| formula | symmetry | system | functional | remark | result | expt. |
|---|---|---|---|---|---|---|
| CaPb4Te4Se | I4/m | - | GFN1-xTB (tight binding) | - | alloy formation enthalpy from the I4/m parent compounds CaPb4Te5 and CaPb4Se5 21.35 meV per atom | - |
| AuCu3In | Imma | (0 0 1) facet, 19.1 Å film | DFT-LDA | - | density of states N(E) averaged over approximately EF ± 0.2 eV 0.290 states/eV per atom | - |
| Mg2Cd3STe4 | R3m | (11-20) facet, 4.5 Å film | HSE06 hybrid DFT | - | average distance from each atom to its closest neighbor 2.642 Å; slab thickness between the outermost nuclei 2.956 Å; minimum interatomic distance 2.364 Å | - |
| MgMo4Ir5 | P4/mmm | - | SevenNet-l3i5 (machine-learned potential) | - | softest optical mode frequency at q = 0 (negative if unstable) 45.52 cm⁻¹ | - |
| Ta9VMo6 | P4mm | middle pair | PET-OMat-S (machine-learned potential) | - | E(pair) − E(isolated defects) -0.029 eV | - |
| Ag4Al7 | C2/m | (0 0 1) facet, 6.6 Å film | EAM (force field) | - | surface energy σ 1.13 J/m^2 | - |
| half-Heusler NbCoGe | - | (1 1 0) facet, 10.0 Å film | r2SCAN meta-GGA | - | electron affinity χ 4.18 eV | - |
| VNi2Ge | - | (010) thin film, about 8 Å thick (on the ordered crystal's own axes) | SOGGA | - | density of states N(E) averaged over approximately EF ± 0.2 eV 0.805 states/eV per atom | - |
| Sc6MnAs2 | P-62m | (10-10) facet, 12.5 Å film | r2SCAN meta-GGA | - | calculated band-gap energy 0.00 eV | - |
| Cd10SSe5Te4 | P1 | - | r2SCAN0 | - | calculated largest energy gap near the Fermi level 1.840 eV; calculated gap between the highest occupied and lowest unoccupied levels 1.840 eV | - |
| Cu2Ni3Sn2 | Cm | (0 1 0) facet, 3.9 Å film | DFT-LDA | - | workfunction 4.51 eV | - |
| HfSn3S4Se4 | P3m1 | neutral vacancy on the selenium sublattice (VSe) (site 1 of 4), 36-atom cell | r2SCAN+D3(BJ) | - | mean outward NN displacement Δr around the defect 0.047 Å; greatest distance moved by any host atom 0.610 Å | - |
| CoPtF6 | R-3 | cobalt-site gallium (GaCo), 1 in 4 | PBEsol+DMFT | - | largest screened d-shell local moment in the paramagnetic phase 2.891 μB; maximum short-time (τ = 0) d-shell moment 2.914 μB | - |
| HfTiZnGa | I-4m2 | neutral titanium antisite on the gallium site (TiGa), 32-atom cell, from the pure elements | HSE06 hybrid DFT | doubtful: it includes the strain energy of another functional's geometry | E_form 1.76 eV | - |
| Co3Ni5 | Cmmm | Au substituting for Ni (site 3 of 3), 1 in 20 | DFT (PBEsol) | - | substitution energy 0.81 eV | - |
| LaCuRuGe2 | F222 | - | r2SCAN meta-GGA | - | atomic volume 18.6 Å³/atom | - |
| ScZrPtPd | F-43m | - | r2SCAN+SOC | - | density of states N(E) averaged over approximately EF ± 0.2 eV 0.800 states/eV per atom; mean magnitude of the group velocity on the Fermi surface 4.260 10⁵ m/s | - |
| Be2Ge2PSbAs2 | C2 | - | GAM | - | compression modulus 61 GPa | - |
| MoAl12 | Im-3 | molybdenum-site tungsten (WMo), 1 in 4 | DFT (PBEsol) | - | substitution energy 0.51 eV | - |
| SrCuInSe3 | Cmcm | - | PET-OMat-S (machine-learned potential) | - | compression modulus 44 GPa | - |
| V2Rh3 | Immm | - | DFT (PBEsol) | - | density of states N(E) averaged over approximately EF ± 0.2 eV 1.053 states/eV per atom | - |
| Mo2Ru3Ni3 | P-6m2 | ruthenium-site silver (AgRu), 1 in 9 | PET-OMAD-S (machine-learned potential) | - | substitution energy 1.41 eV | - |
| Rh3Ni | Pm-3m | - | DFT (PBEsol) | doubtful | mean magnitude of the group velocity on the Fermi surface 3.411 10⁵ m/s | - |
| Sn5GeSi5C | Cm | - | PET-OMat-S (machine-learned potential) | - | compression modulus 60 GPa | - |
| Pb3CdS4 | Imm2 | (1 0 0) facet, 8.1 Å film | HSE12+SOC | - | calculated band-gap energy 2.26 eV | - |
| Ga2AlNP2 | I-4m2 | (100) surface, 7.3 Å film | DFT (PBEsol) | - | electron affinity χ 4.53 eV | - |
| Ti3Zn | Pm-3m | - | r2SCAN meta-GGA | - | density of states N(E) averaged over approximately EF ± 0.4 eV 1.125 states/eV per atom | - |
| scandium niobate | C2/m | - | r2SCAN meta-GGA | - | calculated largest energy gap near the Fermi level 3.748 eV; calculated gap between the highest occupied and lowest unoccupied levels 3.748 eV | ScNbO4 (monoclinic wolframite-type, P2/c): band gap = 4.8 eV (powder, UV-vis diffuse reflectance) |
| Cd2Mg3ZnO6 | Cm | - | DFT (PBEsol) | - | atomic volume 13.1 Å³/atom | - |
| Hf3VS4Se4 | Pm | - | rVV10 | - | net magnetization 0.09 μ_B/atom | - |
| Y2PdAuAl4 | Amm2 | - | r2SCAN+rVV10 | - | atomic volume 19.0 Å³/atom | - |
| CaLa2Ni2 | Cmmm | - | N12 | - | formation enthalpy -0.25 eV/atom | - |